Computed values

compound; symmetry; theory; result; experiment
FeTa3N6; Ia-3; r²SCAN+rVV10; net spin moment 0.00 μ_B/atom; -
Ca2MnAl3 (20-1); C2; r2SCAN meta-GGA; surface energy σ 1.04 J/m2; -
FeSb2O4; P4_2/mbc; r²SCAN+U+rVV10; V/N 15.6 Å³/atom; volume 15.60 Å³/atom (diffraction)
Sc2Pd5Bi3; R-3m; r²SCAN+rVV10; "density 10.70 g/cm³; ΔE vs. competing phases 136 meV atom⁻¹; energy of cohesion 4.39 eV per atom; electronic DOS g(EF) 0.44 per eV per atom"; -
MgSb5; P3m1; r²SCAN+rVV10; formation enthalpy -0.11 eV per atom; -
Mg4NiMn3O8 (011); C222; r²SCAN+U; surface energy σ 0.94 J/m2; -
Li7Nb2O8; P-1; r2SCAN meta-GGA; V/N 9.8 Å³/atom; -
CuMoO2; R-3m; r²SCANh; net spin moment 0.00 μ_B/atom; -
PtTi4N3; P-6m2; r2SCAN meta-GGA; incompressibility 252 GPa; -
Ba3B2Se6; R-3c; r2SCAN meta-GGA; "modulus of rigidity 11 GPa; Young's modulus (Y) 30 GPa"; -
CuCo2FeO5; Cm; r²SCAN+U; "density 5.74 g/cm³; ΔE vs. competing phases 143 meV atom⁻¹"; -
Ge2S4F; C222_1; r²SCAN+rVV10; "density 3.14 g/cm³; ΔE vs. competing phases 16 meV atom⁻¹; energy of cohesion 3.79 eV per atom"; -
Ir3O5; Pmn2_1; r2SCAN meta-GGA; formation enthalpy -0.84 eV per atom; -
Co3RhSi2; P2_1/m; r2SCAN meta-GGA; "maximum magnetic moment on an individual atom 1.30 Bohr magnetons; net magnetization 0.49 T; magnitude of the spin polarisation of the Fermi-level density of states 19 %; FM stabilisation energy against the most favourable competing order 9 meV per magnetic atom"; -
Mg2Cr5C3; I4/mmm; r2SCAN meta-GGA; formation enthalpy 0.17 eV per atom; -
NaLi3Hg2O4; C222; r2SCAN meta-GGA; "density 5.37 g/cm³; ΔE vs. competing phases 44 meV atom⁻¹; energy of cohesion 3.18 eV per atom"; -